1. rhombohedral BiNaS2 (11-20) surface in R-3m, 16.1 Å thick film: r²SCAN electron affinity (EA) 3.10 eV
2. tetragonal MoCaO4 (001) surface in I41/a, 8.3 Å thick film: PBE electron affinity (EA) 3.82 eV
3. tetragonal LaSi2TaO8 (100) surface in I-4m2, 6.9 Å thick film: PBE electron affinity (EA) 4.13 eV
4. 2H-SiC in P63mc, (10-10) surface, 13.4 Å film, hydrogen-capped: PBEsol+D3(BJ) electron affinity (EA) 2.42 eV
5. monoclinic Zr2Hf3S10 in C2/m, atomically thin sheet, 2-layer slab: rev-vdW-DF2 electron affinity (EA) 5.47 eV
6. wurtzite AlN in P63mc, (10-10) surface, 8.1 Å film: HSE06@PBE electron affinity (EA) 2.77 eV [experiment: AlN (wurtzite, P63mc): electron affinity 1.9 eV (298 K)]
7. monoclinic PtSnSSe3 in Pm, atomically thin sheet, 1-layer: PBEsol (remark: doubtful) electron affinity (EA) 4.52 eV
8. orthorhombic Mo2SeTe3 in Pmn21, atomically thin sheet, 2-layer slab: rev-vdW-DF2 (remark: doubtful) electron affinity (EA) 3.91 eV
9. tetragonal AlLiO2 (001) surface in P41212, 9.4 Å thick film: PBE electron affinity (EA) 2.50 eV
10. CuPt-ordered GaInP2 (11-20) surface in R3m, 6.0 Å thick film: HSE06@PBE electron affinity (EA) 4.59 eV
11. MoSe2, atomically thin sheet: PW91 electron affinity (EA) 3.78 eV
12. Ta2O5 in Pmmn, (010) surface, 19.5 Å film: PBEsol electron affinity (EA) 4.75 eV [experiment: Ta2O5 (phase not stated): electron affinity 3.3 eV]
13. Li3Sb in P63/mmc, (11-20) surface, 9.1 Å film: PBE+D3 electron affinity (EA) 3.28 eV [experiment: Li3Sb (hexagonal, P63/mmc): electron affinity 2.9 eV (n-type)]
14. rhombohedral Ga2NP (11-20) surface in R3m, 7.1 Å thick film: PBE electron affinity (EA) 4.36 eV
15. B3 AlSb (110) surface, 8.8 Å thick film: HSE06@PBE electron affinity (EA) 3.81 eV [experiment: electron affinity 3.6 eV ((110) face, photoelectric threshold minus the band gap)]
16. orthorhombic Sn2SSe in Pmc21, atomically thin sheet, 3-layer slab: rev-vdW-DF2 (remark: doubtful) electron affinity (EA) 3.89 eV
17. hexagonal diamond Si in P63/mmc, (0001) surface, 15.9 Å film, hydrogen-capped: SCAN electron affinity (EA) 3.81 eV
18. Ga4TeSeS2, atomically thin sheet: vdW-DF-C09 (remark: doubtful) electron affinity (EA) 4.02 eV
19. zinc-blende AlAs in F-43m, (110) surface, 18.2 Å film: PW91 electron affinity (EA) 4.36 eV [experiment: AlAs (F-43m): electron affinity 3.5 eV (300 K)]
20. In3AlGa2S3Se3, sheet: PBE (remark: doubtful) electron affinity (EA) 4.16 eV
21. monoclinic PtSnS2Se2 in Pm, atomically thin sheet, 2-layer slab: PBE+D3(BJ) (remark: doubtful) electron affinity (EA) 5.14 eV
22. orthorhombic ZnHg2Te3 (010) surface in Imm2, 6.7 Å thick film: HSE06 electron affinity (EA) 3.69 eV
23. wurtzite ZnO (10-10) surface in P63mc, 5.6 Å thick film: HSE06@PBE electron affinity (EA) 4.33 eV [experiment: electron affinity 4.6 eV ((10-10) face)]
24. WSeTe, atomically thin sheet, +1.2% in-plane biaxial strain: r2SCAN+rVV10 (remark: doubtful) electron affinity (EA) 4.10 eV
25. CuPt-ordered AlInP2 (11-20) surface, 8.1 Å thick film: HSE06@PBE electron affinity (EA) 3.77 eV
26. GeBi2S2Te2 in R3m, sheet, 1 layer: LDA (remark: doubtful) electron affinity (EA) 5.33 eV
27. tetragonal Cd2HgSeTe2 (100) surface in I-4m2, 6.9 Å thick film: revPBE+D3 electron affinity (EA) 4.04 eV
28. KC in Immm, (100) surface, 9.3 Å film: PBE+D3(BJ) electron affinity (EA) 0.94 eV
29. BiSbSe3 in Cm, sheet, 1 layer: PBE+D3 (remark: doubtful) electron affinity (EA) 4.91 eV
30. rutile SnO2 (001) surface in P42/mnm, 6.4 Å thick film: revTPSS electron affinity (EA) 5.90 eV [experiment: SnO2 (P42/mnm): electron affinity 4.8 eV]
31. monoclinic Pt2HfSe5Te (010) surface in Cm, 7.5 Å thick film: PBEsol electron affinity (EA) 5.21 eV
32. orthorhombic ZrHfO4 (010) surface in Cmmm, 13.8 Å thick film: WC electron affinity (EA) 3.91 eV